AuIn6Pd3Pt2 (Immm, No. 71) by DFT-LDA -> density of states within about 0.4 eV of the Fermi level 0.321 states/eV per atom
BiTi2 (I4/mmm, No. 139), (100) in-plane biaxial strain of +1% by MS0 -> density of states within about 0.2 eV of the Fermi level 1.044 states/eV per atom
Br6PtRa (R-3m, No. 166) by DFT (PBEsol) -> volume 30.4 Å³/atom
H2NNa (P-42_1m, No. 113), (001) in-plane biaxial strain of -1% by PBEsol+D3(BJ) -> volume 8.6 Å³/atom; vs experiment: unstrained H2NNa (Fddd): volume = 11.79 Å³/atom (diffraction)
MgCdO2 (R-3m) by DFT (PBEsol) (remark: doubtful: two programs disagree under PBEsol) -> birefringence (extraordinary less ordinary index) 0.041
Br4ClIY2 (Cm, No. 8) by r2SCAN+rVV10 (remark: doubtful) -> mean electron mass 0.97 m_e
Cu2SnTe3 (Imm2), -0.8% biaxial strain in the (001) plane by r2SCAN meta-GGA -> volume 28.5 Å³/atom
B2Ge3P2Si (C2, No. 5) by MACE-MPA-0 (machine-learned potential) -> shear modulus (Hill average) 48.48 GPa, Young's modulus (Hill average) 127.4 GPa, highest zone-centre vibration of the computed cell 493.1 cm⁻¹, energy of mixing from BSi2P and BGe2P in the I-42d structure -4.608 meV/atom, Poisson's ratio (Hill average) 0.314, Vickers hardness (empirical estimate) 7.321 GPa
AsNaSr (F-43m, No. 216) by PET-OMat-S+D3(BJ) (machine-learned potential) -> volume 30.2 Å³/atom; vs experiment: AsNaSr (P-62m): volume = 27.04 Å³/atom (diffraction)
AlPd2Y (R-3m, No. 166) by SCAN -> density of states within about 0.2 eV of the Fermi level 0.488 states/eV per atom, mean Fermi velocity 6.617 10⁵ m/s
GeMg2O6Si (R3, No. 146) by DFT-LDA -> transverse speed of sound in a polycrystal 5.139 km/s, elastic Debye temperature 815.0 K
ilmenite-type MgGeO3 (R-3), -1.5% biaxial strain in the (10-10) plane by r2SCAN meta-GGA -> energy relative to the unstrained cell 5.080 meV/atom, mean in-plane stress, positive in tension -5.698 GPa
ClFeNaO6 (P312, No. 149) by HSE06 hybrid DFT -> density 3.575 g/cm³, mean distance to the nearest neighbour 1.756 Å, lattice constant a 4.657 Å, lattice constant c 5.199 Å, mean distance from the Cl site to its 6 nearest neighbours 1.649 Å
Al3Si2Sr3Zn (P-62m, No. 189) by r2SCAN meta-GGA -> energy of formation -0.31 eV/atom
AlCl7Se (P1, No. 1) by rVV10 -> lowest optical phonon at the zone centre (negative if imaginary) 39.76 cm⁻¹
zinc-blende BP (F-43m), -0.8% uniaxial strain along [001] by SCAN0 -> theoretical band gap 2.67 eV; vs experiment: unstrained BP (F-43m): band gap = 2.1 eV (indirect)